Computed values

When defect stannite HgIn₂Te₄ is calculated with AM05, the average volume per atom is 35.2 Å³/atom. As measured, HgIn2Te4 (I-4) has a volume of 33.81 Å³/atom (diffraction).

When a (112̄0) slab of Ba₂N [R3̄m, rhombohedral] (film thickness 7.9 Å) is calculated with DFT (PBEsol) (remark: doubtful), the DOS within ~0.2 eV of E_F is 0.371 states/eV per atom.